Simulation summary

A neutral W-site vacancy (V(W)) in W2TaSi6 (C2/m) (27-atom host supercell) was studied in r2SCAN meta-GGA, where its average DOS within approximately ±0.4 eV of the Fermi level equals 0.244 states/eV per atom.

MgHgSe2 (R3m) was studied in r2SCAN meta-GGA, where its formation enthalpy equals -0.84 eV/atom.

Within vdW-DF-cx, CaZnCu4 (Cmmm) (remark: doubtful) is found to have a ΔE_mix vs. P6/mmm CaZn5 and P6/mmm CaCu5 of -20.33 meV atom⁻¹.

Within DFT (PBEsol), the (110) facet of B2 AlRu (Pm-3m) (4.2 Å thick film) is found to have an E_surf of 2.68 J m-2.

The (110) surface of zinc-blende GaN (F-43m) (9.7 Å film) was studied in HSE06 hybrid DFT, where its electron affinity equals 3.90 eV. As measured, GaN (P63mc) has an electron affinity of 4.1 eV.

ZnHgCdTe3 (Imm2) was studied in DFT-LDA (remark: doubtful: it includes the strain energy of another functional's geometry), where its formation enthalpy equals -0.29 eV/atom.

Substitutional P on the S site (P(S)) (next to 1 Mo and 2 W) in ReMo2WS8 (Pmm2) (doped with 12.5% phosphorus) was studied in LDA (VWN), where its average DOS within approximately ±0.4 eV of the Fermi level equals 0.394 states/eV per atom.

Within DFT (PBEsol), a neutral S-site vacancy (V(S)) (next to 1 Mg and 3 Zn) in Zn2Mg2S3Se (P3m1) (32-atom host supercell) is found to have an average outward displacement of the defect's nearest neighbors of -0.195 Å and a greatest distance moved by any host atom of 0.945 Å.

Mo substituting for Nb in Nb2CP (P63/mmc) (1 in 16) was studied in DFT (PBEsol), where its average DOS within approximately ±0.4 eV of the Fermi level equals 0.359 states/eV per atom.

Within r2SCAN meta-GGA, the (001) facet of PdSeS (P21/c) (5.6 Å thick film) is found to have a computed band gap Eg of 0.00 eV. As measured, bulk PdSeS (PdS2 type) has a band gap of 0.65 eV.

Substitutional Se on the Te site (Se(Te)) in ordered Cd0.75Hg0.25Te (P-43m) (1 of 16 replaced) was studied in PBE+D3(BJ) (remark: doubtful: it includes the strain energy of another functional's geometry), where its energy of substitution equals -0.29 eV.

Within r2SCAN meta-GGA, substitutional Zr on the Nb site (Zr(Nb)) in NbTaCN (P3m1) (doped with 25% zirconium) is found to have an average DOS within approximately ±0.4 eV of the Fermi level of 0.388 states/eV per atom.

Within MACE-MPA-0 (machine-learned potential), the (001) surface of TaW2 (Fmmm) (20.4 Å film) is found to have an E_surf of 3.38 J m-2.

The (100) facet of Ti2CaSrO6 (I-42m) (8.1 Å thick film) was studied in DFT (PBEsol), where its electron affinity equals 3.75 eV.

Within r2SCAN meta-GGA, substitutional Cd on the Al site (Cd(Al)) (site 2 of 5) in Al5GaN5P (P3m1) (1 of 15 replaced) (remark: doubtful: it includes the strain energy of another functional's geometry) is found to have an energy of substitution of 3.02 eV.

Within DFT (PBE), the (0001) facet of 2H-Si (9.5 Å film with H-terminated surfaces) is found to have an ionization energy of 4.64 eV.

NbMoAl10 (R-3) was studied in DFT (PBEsol), where its average DOS within approximately ±0.4 eV of the Fermi level equals 0.233 states/eV per atom.

A neutral In-site vacancy (V(In)) (site 2 of 2) in ordered In0.5Ga0.5N (P3m1) (32-atom host supercell) was studied in HSE06 hybrid DFT, where its computed widest DOS gap near the Fermi level EF equals 0.749 eV, its computed ε(lowest unoccupied) − ε(highest occupied) equals 0.749 eV, its net spin magnetic moment per cell equals 3 Bohr magnetons and its largest atomic spin magnetic moment equals 0.558 Bohr magnetons. As measured, In0.5Ga0.5N (alloy, wurtzite, P63mc) has a band gap of 1.75 eV (film, 295 K, optical absorption).

Within DFT (PBE), the (100) facet of SiWO4 (Cmmm) (12.7 Å thick film) is found to have an average DOS within approximately ±0.2 eV of the Fermi level of 0.124 states/eV per atom.

P substituting for S (next to 4 Zn) in HgZn3S4 (P-4m2) (under +1.2% of biaxial strain in the (001) plane (on the ordered crystal's own axes), 1 in 16) was studied in PBE+D3(BJ), where its computed widest DOS gap near the Fermi level EF equals 1.109 eV and its computed ε(lowest unoccupied) − ε(highest occupied) equals 0.000 eV.

Within MACE-MPA-0 (machine-learned potential), Si9C (Imm2) is found to have a formation enthalpy of 0.14 eV/atom.

The (10-10) facet of wurtzite InN (12.3 Å thick film) was studied in r2SCAN meta-GGA, where its ionization energy equals 5.21 eV.

Within DFT-LDA, the (10-10) facet of ordered Sn0.5Ge0.5 (P63mc) (7.4 Å film with H-terminated surfaces) is found to have an ionization energy of 4.61 eV.

A sheet of MoSSe (P-3m1) (3 layers) was studied in rVV10 (remark: doubtful), where its ionization energy equals 4.70 eV.